formula  symmetry  method  crystallographic density D<sub>x</sub> [g/cm3]  nearest-neighbor distance averaged over all atoms [Å]  a-axis lattice constant [Å]  c-axis length [Å]  average distance from the Y site to its 4 nearest neighbors [Å]  experiment
Y<sub>2</sub>CuO<sub>4</sub>  I4/mmm, No. 139  GGA-PBEsol  5.998  2.092  3.826  11.55  2.226  a = 3.86, c = 11.72 Å (powder, X-ray diffraction)